Computed values

| formula | space group | case | theory | remark | volume per atom [Å^3/atom] | measured |
|---|---|---|---|---|---|---|
| monoclinic C34H28N4 | C2/m, monoclinic | - | MACE-MPA-0+D3(BJ) (machine-learned potential) | - | 10.1 | volume = 10.25 Å³/atom (296 K, diffraction) |
| rhombohedral TiNb2Mo4 | R3m, rhombohedral | - | DFT-HSE06 | - | 16.7 | - |
| monoclinic ScGaInYN4 | Pm, monoclinic | - | DFT-PBEsol | - | 14.6 | - |
| tetragonal Zr3Rh2Pt | P4/mmm, tetragonal | - | WC | - | 17.7 | - |
| HfSnPt2S8 | C2/m | C2/m order with 33% unlike pairs | DFT-r2SCAN | - | 21.9 | - |
| tetragonal Au7Cu | I4/mmm, tetragonal | - | DFT-PBEsol | - | 16.4 | - |
| monoclinic Mg3Y2Co2 | C2/m, monoclinic | +4.5% biaxial strain in the (010) plane | MACE-MPA-0 (machine-learned potential) | - | 21.6 | - |
| monoclinic MoSn2S4Se2 | C2/m, monoclinic | -1% biaxial strain in the (001) plane | rev-vdW-DF2 | - | 22.3 | - |
| YHf2Al4 | I4/mmm | +1.6% biaxial strain in the (001) plane | BEEF-vdW | - | 20.7 | - |
| monoclinic Ti6C5N | C2/m, monoclinic | - | DFT-PBEsol | - | 9.8 | - |
| Sc5Co4In | P4/mmm | - | PET-OMat-S (machine-learned potential) | - | 16.8 | - |
| orthorhombic RuIrO4 | Pmn2_1, orthorhombic | -1.2% biaxial strain in the (001) plane | DFT (LDA) | - | 10.1 | - |
| FeSeO | P21/c | - | DFT-r2SCAN | - | 11.9 | - |
| trigonal Ru4CuNi | P3m1, trigonal | - | DFT-PBEsol | - | 12.7 | - |
| monoclinic Ni2Se3S | C2/m, monoclinic | -0.75% biaxial strain in the (010) plane | r2SCAN+D3(BJ) | - | 17.0 | - |
| tetragonal CrV3 | P4/nmm, tetragonal | - | DFT-r2SCAN | - | 12.7 | - |
| rock-salt YSe | Fm-3m | -1.6% uniaxial strain along [001] | LAK | - | 24.5 | unstrained YSe (Fm-3m): volume = 23.76 Å³/atom (diffraction) |
| CuAlSSe | I212121 | +3% biaxial strain in the (010) plane | DFT-r2SCAN | - | 20.3 | - |
| cubic VCrMnGe | F-43m, cubic | - | DFT-r2SCAN | doubtful | 12.4 | - |
| monoclinic TiTaO4 | P2/c, monoclinic | - | DFT-PBEsol | - | 11.0 | - |
| rhombohedral Ru2PtAl4 | R-3m, rhombohedral | - | vdW-DF3-opt1 | - | 14.9 | - |
| rhombohedral Ge3Si6C | R3m, rhombohedral | +2% biaxial strain in the (0001) plane | PET-OMAD-S (machine-learned potential) | - | 19.2 | - |
| monoclinic Mn2Co2Al7 | C2/m, monoclinic | +1% biaxial strain in the (001) plane | DFT-r2SCAN | - | 13.8 | - |
| tetragonal Mo4Ag | I4/m, tetragonal | - | DFT-HSE06 | - | 15.8 | - |